{"compound": "alpha-zirconium (101̄0) surface", "system": "11.0 Å thick film", "method": "GGA-PBEsol", "electronic density of states near the Fermi level (within about 0.2 eV) [states/eV per atom]": 1.418}
{"compound": "rhombohedral TaGe₂Sb", "space_group": "R3m, rhombohedral", "method": "GGA-PBEsol", "formation enthalpy [eV/atom]": 0.2}
{"compound": "Mg5Pb", "space_group": "P-62m", "method": "EAM (force field)", "average volume per atom [Å3/atom]": 24}
{"compound": "NaCl-type strontium sulfide", "system": "phosphorus incorporated on the sulfur sublattice (P(S)), sublattice concentration 1/27", "method": "LDA", "M_tot per cell [μ_B]": 1, "maximum local spin moment [μ_B]": 0.569}
{"compound": "tetragonal Pb₃SSeTe (110) surface", "space_group": "I4mm, tetragonal", "system": "9.3 Å thick film", "method": "HSE06@PBE", "calculated band gap Eg [eV]": 1.1}
{"compound": "trigonal ordered In₀.₅Ga₀.₅As₀.₅Sb₀.₅ (112̄0) surface", "space_group": "P3m1, trigonal", "system": "6.6 Å thick film", "method": "GGA-PBE", "ionization energy [eV]": 4.9}
{"compound": "cubic dirhodium phosphide", "space_group": "Fm3̄m, cubic", "system": "neutral phosphorus vacancy (V(P)), Rh-rich environment, 24 atoms per supercell", "method": "GGA-PBE", "formation energy E_f [eV]": 2.7}
{"compound": "orthorhombic SnCdLi₂S₄", "space_group": "Pmn2₁, orthorhombic", "system": "selenium incorporated on the sulfur sublattice (Se(S)) (site 2 of 3), sublattice concentration 1/16", "method": "HSE06@PBE", "calculated widest band gap in the vicinity of the Fermi level [eV]": 2.750, "calculated E_gap (HOMO-LUMO) [eV]": 2.750, "measured": "undoped SnCdLi2S4 (Pmn21): optical gap = 3.26 eV (diffuse-reflectance spectroscopy)"}
{"compound": "monoclinic YScSi₂O₇", "space_group": "C2, monoclinic", "system": "neutral lithium interstitial (Liᵢ), relative to the pure elements, supercell of 33 atoms", "method": "AM05", "remark": "doubtful: it includes the strain energy of another functional's geometry", "formation energy E_f [eV]": 1.5}
{"compound": "rutile (titanium dioxide)", "system": "(100) surface plane, 6.9 Å thick film", "method": "GGA-PBEsol", "calculated band gap Eg [eV]": 2.1, "measured": "bulk TiO2 (rutile, P42/mnm): band gap = 3.05 eV (approximate)"}
{"compound": "PdPt3", "space_group": "Pm-3m", "method": "PET-OMAD-S (machine-learned potential)", "bulk modulus B [GPa]": 254}
{"compound": "TiCrO4", "space_group": "Cmmm", "method": "GGA-PBE", "average volume per atom [Å3/atom]": 10}
{"compound": "cubic BaF2", "space_group": "Fm-3m", "system": "Y substituting for Ba, 1 in 8", "method": "vdW-DF-C09", "substitution energy [eV]": 2.0}
{"compound": "zinc-blende GaAs", "space_group": "F-43m", "system": "(110) surface, 6.0 Å film", "method": "GGA-PBEsol", "mean NN distance [Å]": 2.458, "height difference between the highest and lowest nuclei in the film [Å]": 4.503, "smallest interatomic separation [Å]": 2.445}
{"compound": "CsCl-type MoTa (110) surface", "system": "4.5 Å thick film", "method": "GGA-PBEsol", "work function Φ [eV]": 4.6}
{"compound": "monoclinic magnesium metasilicate", "space_group": "C2/m, monoclinic", "method": "GGA-PBE", "remark": "doubtful: it includes the strain energy of another functional's geometry", "formation enthalpy [eV/atom]": -2.6, "measured": "MgSiO3 (phase not stated): formation enthalpy = -370.2 kcal/mol (298 K)"}
{"compound": "2H-tungsten disulfide", "system": "2D form, 4 ML", "method": "r²SCAN+rVV10", "calculated minimum direct band gap [eV]": 1.947, "measured": "bulk WS2 (P63/mmc): smallest direct gap = 1.98 eV (300 K, A exciton transition energy, exciton binding not added)"}
{"compound": "Cd2HgSTe2", "space_group": "Imm2", "system": "(010) surface, 6.7 Å film", "method": "LDA", "calculated minimum direct band gap [eV]": 0.809}
{"compound": "FeNi2", "space_group": "I4/mmm", "system": "(001) surface, 15.9 Å film", "method": "PET-OMat-S (machine-learned potential)", "E_surf [J m⁻²]": 2.3}
{"compound": "Pt3SiGe", "space_group": "Cmcm", "method": "r²SCAN", "remark": "doubtful: it includes the strain energy of another functional's geometry", "energy of mixing ΔE_mix (reference states: Pt₃Ge₂ and Pt₃Si₂, both in space group Cmcm) [meV/atom]": -15.43}
{"compound": "monoclinic sodium cuprate(III)", "space_group": "C2/m, monoclinic", "method": "GGA-PBE", "average volume per atom [Å3/atom]": 12, "measured": "volume = 11.45 Å³/atom (diffraction)"}
{"compound": "orthorhombic Al₃CoTaTi (010) surface", "space_group": "Amm2, orthorhombic", "system": "5.6 Å thick film", "method": "GGA-PBEsol", "magnetic moment per atom [μB/atom]": 0.1}
{"compound": "GaB2N3", "space_group": "Imm2", "method": "r²SCAN", "length of lattice vector a [Å]": 2.734, "b [Å]": 8.245, "lattice parameter c [Å]": 3.972, "mass density [g/cm^3]": 4.947, "mean NN distance [Å]": 1.623, "smallest interatomic separation [Å]": 1.564}
{"compound": "CuPt-ordered Ga₀.₅Al₀.₅As", "method": "HSE06@PBE", "calculated band gap Eg [eV]": 1.3}
{"compound": "SnSi3Ge4", "space_group": "P-43m", "system": "Al substituting for Sn, 1 in 4", "method": "vdW-DF-cx", "remark": "doubtful: it includes the strain energy of another functional's geometry", "substitution energy [eV]": -0.1}
{"compound": "tetragonal NiCuFe₂ (110) surface", "space_group": "P4/mmm, tetragonal", "system": "7.1 Å thick film", "method": "GGA-PBE", "magnetic moment per atom [μB/atom]": 1.6}
{"compound": "tetragonal Th₂N₂Se", "space_group": "I4/mmm, tetragonal", "system": "bromine incorporated on the selenium sublattice (Br(Se)), sublattice concentration 1/5", "method": "r²SCAN", "remark": "doubtful", "substitution energy [eV]": 1.2}
{"compound": "hexagonal ordered InGa₀.₅Al₀.₅O₃", "space_group": "P6̄m2, hexagonal", "system": "neutral gallium antisite on the indium site (Ga(In)), 30-atom supercell", "method": "LDA", "calculated widest band gap in the vicinity of the Fermi level [eV]": 1.597, "calculated E_gap (HOMO-LUMO) [eV]": 1.597}
{"compound": "GaPb2Sn2", "space_group": "P2/c", "method": "GGA-PBEsol", "length of lattice vector a [Å]": 6.115, "b [Å]": 6.654, "lattice parameter c [Å]": 6.650, "mass density [g/cm^3]": 8.856, "mean NN distance [Å]": 2.950, "conventional-cell β [deg]": 90.17}
{"compound": "In3AlAs3Bi", "space_group": "Amm2", "system": "Se substituting for Bi, 1 in 4", "method": "r²SCAN", "calculated E_gap (HOMO-LUMO) [eV]": 0.000}
{"compound": "orthorhombic VTi₂ZrC₄", "space_group": "Pmmm, orthorhombic", "system": "niobium incorporated on the vanadium sublattice (Nb(V)), sublattice concentration 1/4", "method": "MACE-MPA-0 (machine-learned potential)", "substitution energy [eV]": -0.3}
{"compound": "rocksalt cesium chloride (110) surface", "system": "22.5 Å thick film", "method": "SCAN", "remark": "doubtful: it includes the strain energy of another functional's geometry", "E_surf [J m⁻²]": 0.2}